DFT results

AlLiO₂ in Cmmm (on the lattice of LiGaO2) was studied in SevenNet-l3i5 (machine-learned potential) (remark: without LO-TO splitting), where its maximum zone-center phonon frequency (no LO-TO splitting) equals 676 cm⁻¹.

Within DFT (PBEsol), CdSrAsCl in Pmm2 (remark: without LO-TO splitting) is found to have a maximum zone-center phonon frequency (no LO-TO splitting) of 211 cm⁻¹.

Within DFT (PBE), half-Heusler ZnLiP (-2% biaxial strain in the (001) plane) (remark: without LO-TO splitting) is found to have a maximum zone-center phonon frequency (no LO-TO splitting) of 380 cm⁻¹. Experimentally, unstrained ZnLiP (F-43m) has a highest zone-centre phonon of 363 cm⁻¹ (Raman scattering).

Within DFT (PBEsol), HfGeO₄ in P-4m2 (remark: without LO-TO splitting) is found to have a maximum zone-center phonon frequency (no LO-TO splitting) of 739 cm⁻¹.

Within EAM (force field), Al₄Ni₂PtCo in I4/mmm (remark: without LO-TO splitting) is found to have a maximum zone-center phonon frequency (no LO-TO splitting) of 340 cm⁻¹.

Within DFT (PBE), Nb₂C in P-3m1 (+1% biaxial strain in the (0001) plane) (remark: without LO-TO splitting) is found to have a maximum zone-center phonon frequency (no LO-TO splitting) of 592 cm⁻¹.

Within DFT (PBEsol), SnSiO₄ in P2₁2₁2 (remark: without LO-TO splitting) is found to have a maximum zone-center phonon frequency (no LO-TO splitting) of 794 cm⁻¹.

GaTi₂Si in P6₃/mmc was studied in DFT (PBEsol) (remark: without LO-TO splitting), where its maximum zone-center phonon frequency (no LO-TO splitting) equals 434 cm⁻¹.

CuAgCl₂ in P3m1 was studied in MACE-MPA-0+D3(BJ) (machine-learned potential) (remark: without LO-TO splitting), where its maximum zone-center phonon frequency (no LO-TO splitting) equals 257 cm⁻¹.

Within MACE-MPA-0 (machine-learned potential), Nb₂VHfN₄ in Pmm2 (remark: without LO-TO splitting) is found to have a maximum zone-center phonon frequency (no LO-TO splitting) of 574 cm⁻¹.

Within PET-OMat-S (machine-learned potential), Pd4GeSi in P-6m2 (remark: without LO-TO splitting) is found to have a maximum zone-center phonon frequency (no LO-TO splitting) of 288 cm⁻¹.

Within PET-OMAD-S (machine-learned potential), cubic Laves phase Al₂Y (remark: without LO-TO splitting) is found to have a maximum zone-center phonon frequency (no LO-TO splitting) of 384 cm⁻¹.

A 2D slab of MoS₂ was studied in Stillinger-Weber (force field) (remark: without LO-TO splitting), where its maximum zone-center phonon frequency (no LO-TO splitting) equals 506 cm⁻¹.

InTe in P63/mmc (on the lattice of InSe) was studied in PET-OMAD-S+D3(BJ) (machine-learned potential) (remark: without LO-TO splitting), where its maximum zone-center phonon frequency (no LO-TO splitting) equals 255 cm⁻¹.

ZrHfO₄ in P-4m2 (+1% biaxial strain in the (001) plane) was studied in SevenNet-0 (machine-learned potential) (remark: without LO-TO splitting), where its maximum zone-center phonon frequency (no LO-TO splitting) equals 612 cm⁻¹.

In₂Zn₂Na in I4/mmm was studied in DFT-LDA (remark: without LO-TO splitting), where its maximum zone-center phonon frequency (no LO-TO splitting) equals 177 cm⁻¹.

fluorite-type CoSi₂ (-3% biaxial strain in the (001) plane) was studied in PET-OMat-S (machine-learned potential) (remark: without LO-TO splitting), where its maximum zone-center phonon frequency (no LO-TO splitting) equals 350 cm⁻¹.

BAl₂AsSb₂ in Cm was studied in MACE-MPA-0 (machine-learned potential) (remark: without LO-TO splitting), where its maximum zone-center phonon frequency (no LO-TO splitting) equals 441 cm⁻¹.

Within r2SCAN meta-GGA, a 2D slab of In₂SeS (remark: without LO-TO splitting) is found to have a maximum zone-center phonon frequency (no LO-TO splitting) of 275 cm⁻¹.

TaScO₄ in P-4m2 was studied in DFT (PBEsol) (remark: without LO-TO splitting), where its maximum zone-center phonon frequency (no LO-TO splitting) equals 681 cm⁻¹.

Na₂KSbBr₆ in P4/m was studied in DFT (PBE) (remark: without LO-TO splitting), where its maximum zone-center phonon frequency (no LO-TO splitting) equals 256 cm⁻¹.

PbSi7C8 in P3m1 (at 10 GPa) was studied in r2SCAN meta-GGA (remark: without LO-TO splitting), where its maximum zone-center phonon frequency (no LO-TO splitting) equals 1003 cm⁻¹.

Within PBE+D3(BJ), Sr₂BrI₃ in P3m1 (remark: without LO-TO splitting) is found to have a maximum zone-center phonon frequency (no LO-TO splitting) of 156 cm⁻¹.

Within PET-OMat-S (machine-learned potential), Pb₃CGe₂ in P3m1 (remark: without LO-TO splitting) is found to have a maximum zone-center phonon frequency (no LO-TO splitting) of 415 cm⁻¹.

Within PET-OMat-S (machine-learned potential), cubic SnSrO₃ (remark: without LO-TO splitting) is found to have a maximum zone-center phonon frequency (no LO-TO splitting) of 654 cm⁻¹.

Within PET-MAD-S 1.6 (machine-learned potential), a 2D slab of CdCl₂ (remark: without LO-TO splitting) is found to have a maximum zone-center phonon frequency (no LO-TO splitting) of 228 cm⁻¹.

Ta₃GeSi₅ in Cm was studied in PET-OMat-S (machine-learned potential) (remark: without LO-TO splitting), where its maximum zone-center phonon frequency (no LO-TO splitting) equals 338 cm⁻¹.

Within DFT (PBEsol), Ru₂LaKO₆ in Amm2 (remark: without LO-TO splitting) is found to have a maximum zone-center phonon frequency (no LO-TO splitting) of 786 cm⁻¹.

Within rev-vdW-DF2, SnGeO₂ in P4/nmm (remark: without LO-TO splitting) is found to have a maximum zone-center phonon frequency (no LO-TO splitting) of 523 cm⁻¹.

Within CHGNet 0.3.0 (machine-learned potential), GaInSb₂ in P3m1 (+1% biaxial strain in the (0001) plane) (remark: without LO-TO splitting) is found to have a maximum zone-center phonon frequency (no LO-TO splitting) of 149 cm⁻¹.

GaY2N3 in P3m1 was studied in DFT (PBEsol) (remark: without LO-TO splitting), where its maximum zone-center phonon frequency (no LO-TO splitting) equals 650 cm⁻¹.

Within PBEsol+D3(BJ), a 2D slab of Ga₂TeSe (remark: without LO-TO splitting) is found to have a maximum zone-center phonon frequency (no LO-TO splitting) of 304 cm⁻¹.